formula, space group, case, experiment, functional, remark, result
(0001)-oriented dhcp Co surface, -, 6.0 Å thick, "Co (hcp, P63/mmc): work function = 5.1 eV ((0001) face, 300 K, photoemission)", PBEsol, -, electron work function 5.1 eV
GaAl2N3, Cmc21, "Hg substituting for Ga, 1 in 4", -, vdW-DF-C09, "doubtful: a missing or small moment may come from starting with too little spin, or none", total spin moment ms of the cell 0.000 μ_B; maximum site-projected spin moment 0.000 μ_B
ZrSnS2Se2, Cm, "sheet, 1 layer", -, rev-vdW-DF2, -, electronic density of states near the Fermi level (within about 0.2 eV) 0.152 states/eV per atom
(11-20)-oriented CeSrO3 surface, P3m1, 5.7 Å thick, -, PBEsol, -, mean nearest-neighbour (NN) spacing 2.206 Å; film thickness t from the outermost nuclear positions 4.284 Å; minimum distance between any two atoms 2.078 Å
Pt2TiZrSi4, Pm, -, -, PET-OMat-S (machine-learned potential), -, bulk modulus K 143 GPa
SnZrS4, P2/m, "2D form, 2 ML", -, r²SCAN+D3(BJ), -, cleavage energy 0.3 J/m²
cubic SrTiO3, Pm-3m, -, volume = 11.91 Å³/atom (diffraction), RPBE, -, mean atomic volume 12 A^3/atom
(10-10)-oriented WN surface, P63mc, 7.5 Å thick, -, r²SCAN+rVV10, doubtful: it includes the strain energy of another functional's geometry, surface energy 1.7 J/m²
Ti3SrBa2O9, P4mm, "neutral Va_Ti center (site 2 of 3), relative to the pure elements, supercell of 30 atoms", -, LDA, -, formation energy E_f 15.6 eV
AlGa2SbAs2, I-4m2, -, -, r²SCAN, -, heat of formation -0.4 eV atom⁻¹
(001)-oriented diamond-cubic Ge surface, Fd-3m, 4.3 Å film with H-terminated surfaces, -, PBE, -, EA 3.4 eV
(001)-oriented rock-salt NaH surface, -, 12.0 Å thick, -, PBE, -, E_vac − E_VBM 4.2 eV
HfZr2TiSi4, Pm, -, -, PBE, -, electronic density of states near the Fermi level (within about 0.4 eV) 0.346 states/eV per atom
NiY, -, "(001)-cut slab, thickness t ≈ 11 Å", -, r²SCAN, -, electron work function 3.1 eV
(10-10)-oriented SnRb2F6 surface, P-3m1, 16.1 Å thick, -, PBEsol, -, EA 2.2 eV
NaSbSSe, R3m, "(11-20) surface, 4.1 Å film", -, PBE, -, E_vac − E_VBM 4.7 eV